Simulation summary

Compound; Space group; Functional; Remark; Highest phonon wavenumber at q = 0 (without LO–TO splitting) [cm^-1]; measured
Sr2AuTaO6; I4/m; r²SCAN; without LO-TO splitting; 843; -
PdF2-type MgF2; -; HSE06; without LO-TO splitting; 459; MgF2 (P42/mnm): highest zone-centre phonon = 515 cm⁻¹ (polarized Raman scattering at room temperature)
rhombohedral LiNO3; R-3c; r²SCAN; without LO-TO splitting; 1405; highest zone-centre phonon = 1385 cm⁻¹ (single crystal, polarized Raman spectroscopy)
monoclinic KGe5As5P2; P2_1/c; r2SCAN+rVV10; without LO-TO splitting; 370; -